CuPt-ordered InAs0.5P0.5, temperature: 300
functional: Boltzmann equation in r²SCAN+rVV10
average lattice thermal conductivity at 300 K (r2SCAN+rVV10): 33.3 W/(m·K)
lattice contribution to the thermal conductivity along the least conducting axis at 300 K, calculated by solving the BTE with the r²SCAN functional: 32.94 W/(m·K)
lattice thermal conductivity anisotropy ratio κ_max/κ_min at 300 K (BTE, r2SCAN): 1.03
mean relative spectral width of the phonon modes at 300 K from Boltzmann transport theory at the r²SCAN level: 0.80 %
coherence fraction κC/(κP + κC) at 300 K from r2SCAN BTE calculations: 0.00 %

chalcopyrite-type BeSiP2
functional: r²SCAN
formation energy from the elements: -0.45 eV atom⁻¹

Be4GeTe5 (P3m1)
functional: r²SCAN+rVV10
formation energy from the elements: -0.34 eV atom⁻¹

ZnAlAsSe (R3m), temperature: 300, grain: 20, mass of: Zn, mass: 9.0
functional: Boltzmann equation in r²SCAN+rVV10, with Zn's mass set to 9
wave-like tunneling fraction of the lattice thermal conductivity at 300 K from the Boltzmann transport equation in r2SCAN with the mass of one element altered: 0.25 %
r2SCAN BTE 4ph share of heat-carrying phonon scattering at T = 300 K with mass substitution on one element: 12.2 %
mean free path above which phonons carry half of the heat at 300 K (Boltzmann transport equation, r²SCAN, altered mass for one element): 165.0 nm
BTE-calculated LTC along the a axis at 300 K using r2SCAN with one element assigned a different mass: 45.54 W/(m·K)
r2SCAN lattice thermal conductivity κ_lat in the b direction at 300 K from the Boltzmann transport equation with one element's mass altered: 45.54 W/(m·K)
lattice thermal conductivity along the c axis at 300 K (BTE, r2SCAN, one element's mass modified): 44.32 W/(m·K)

NdHf3S6 (I4_1/amd)
functional: r²SCAN
cell volume per atom: 22.4 Å³ per atom

Rb4Sr28Sn11Bi28 (P23)
functional: HSE
calculated lowest direct bandgap: 0.80 eV

TlCoTe2 (P-3m1), (01-12)-oriented surface
functional: r²SCAN
electron work function: 4.33 eV

iron(III) titanate (Cmc2_1)
functional: HSE06, on the structure from r²SCAN+U, of the electrons alone, at long wavelengths
linear birefringence: 0.069
RI: 2.271
observed: Fe2TiO5 (pseudobrookite, Cmcm): refractive index 2.39 (at 589 nm)

NaTl2LaS3 (P2_1/m)
functional: r²SCAN+rVV10
ρ_calc: 5.60 g/cm^3
crystal binding energy relative to isolated atoms: 4.13 eV atom⁻¹

La2AlI3 (P-3m1)
functional: r²SCAN
cell volume per atom: 38.6 Å³ per atom

Na3IrB (P4/nmm)
functional: r²SCAN
ratio of the two largest principal plasma energies (smaller/larger): 1
solar absorptance αs (flat surface): 32 %
daylight transmittance at a film thickness of 10 nm: 74 %
plasmonic figure of merit −ε′/ε″ at 633 nm: 1.48
optical reflectivity at a wavelength of 633 nm: 64 %
ΔR between polarizations at 633 nm: 17 points

TlYHf2Te6 (Cmc2_1)
functional: a learned potential, on a structure that the potential relaxed and DFT didn't
volume after relaxation with a machine-learning interatomic potential instead of DFT: 35.01 Å³ per atom
MLIP formation energy (MLIP-relaxed structure, no DFT relaxation): -1.025 eV atom⁻¹
ΔE_MLIP vs. competing phases (MLIP-relaxed, not DFT-relaxed): 54 meV atom⁻¹

La2MnTiO6 (P2_1/c)
functional: r²SCAN+U
bulk modulus: 159 GPa

Mg2HfN2 (R-3m)
functional: r²SCAN+rVV10
shear modulus G: 77 GPa
elastic modulus: 193 GPa

LiAl3Si6 (Pmma), (001)-oriented surface
functional: GGA-PBEsol
surface energy: 0.88 J/m²

Ta4C3S2 (P-3m1)
functional: r²SCAN+D4
ρ_calc: 11.10 g/cm^3
energy above the convex hull of competing phases: 22 meV atom⁻¹
Fermi-level density of states: 0.15 per eV per atom

Ni3Sn (P6_3/mmc), (10-10)-oriented surface, non-spin-polarized
functional: r²SCAN
electron work function: 4.50 eV

CsCuO (I4/mmm), temperature: 300
functional: r²SCAN+U
lattice thermal conductivity along the most conductive direction at 300 K (BTE, r2SCAN+U): 1.32 W/(m·K)
κl,avg (300 K, isotopically pure, BTE, r²SCAN+U): 1.22 W/(m·K)
four-phonon contribution to the total scattering rate of heat-carrying phonons at 300 K (BTE, r2SCAN+U): 13.6 %
phonon mean free path at 50% cumulative lattice thermal conductivity at 300 K (BTE, r2SCAN+U): 13.5 nm
a-axis lattice thermal conductivity κ_lat at 300 K (r2SCAN+U, phonon BTE): 1.16 W/(m·K)
b-axis κL at 300 K from the phonon BTE with r2SCAN+U: 1.16 W/(m·K)

antiperovskite Co3SnC (Pm-3m)
functional: r²SCAN
cell volume per atom: 11.2 Å³ per atom

PdIn (P6/mmm)
functional: r²SCAN+rVV10
formation energy from the elements: -0.54 eV atom⁻¹
observed: PdIn (Pm-3m): formation enthalpy -122.8 kJ/mol (powder, 320 K, liquid-tin solution calorimetry)

YSiBr5 (P2_1/m)
functional: r²SCAN with independent particles and HSE06's gap, at 589 nm
optical birefringence at λ = 589 nm (provided ħω is below the direct bandgap): 0.157
refractive index at 589 nm (for photon energies below the direct gap): 1.92

Sc2SnSe4 (Pnma)
functional: r²SCAN+rVV10
bulk modulus: 55 GPa

Ta2WCN2 (Amm2)
functional: r²SCAN
bulk modulus: 328 GPa

CuZnF4 (C2/m)
functional: r²SCAN+U
cell volume per atom: 11.5 Å³ per atom